TiN (P63/mmc) by PET-OMat-S (machine-learned potential) -> average volume per atom 11.3 Å^3/atom; vs expt.: TiN (Fm-3m): volume = 9.49 Å³/atom (diffraction)
InAu2Lu (Fm-3m), +3% biaxial strain in the (001) plane, other dimensions held by SevenNet-l3i5 (machine-learned potential) -> strain energy 22.54 meV/atom, average in-plane stress (tensile positive) 5.296 GPa